According to DFT (r2SCAN), Nb7TaGa8Ba16O48 (#156) has an E_f of -2.94 eV per atom.

At the DFT (r2SCAN) level, WC-type ZrSe shows an E_f of -1.55 eV per atom.

At the r2SCAN+rVV10 level, SnSe (#166) shows an E_f of -0.42 eV per atom. In experiments on SnSe (Pnma), the formation enthalpy is -83.27 kJ/mol, or -0.4315 eV/atom (298 K, Knudsen effusion mass spectrometry).

At the r2SCAN+rVV10 level, Sn2Cu3Sb (#194) shows an E_f of 0.00 eV per atom.

According to r2SCAN+U, MgVO2 (P4/mmm) has an E_f of -2.57 eV per atom.

According to DFT (r2SCAN), TcVN (#129) has an E_f of -0.85 eV per atom.

According to DFT (r2SCAN), Ir8MgSc4Lu3 (#47) has an E_f of -0.99 eV per atom.

At the DFT (r2SCAN) level, Ba3FeWMoO9 (P4mm) shows an E_f of -2.61 eV per atom.

At the hybrid DFT (HSE06) level, Cu2B2Se3S (#5) shows an E_f of -0.29 eV per atom.

According to hybrid DFT (HSE06), Sn3Cu3Ba6SbSe16 (#161) has an E_f of -1.20 eV per atom.

At the r2SCAN+rVV10 level, In5Cs3F12 (#115) (nonmagnetic calculation) shows an E_f of -2.61 eV per atom.

According to rev-vdW-DF2, Bi2PTe3I2Br (Cm) has an E_f of -0.27 eV per atom.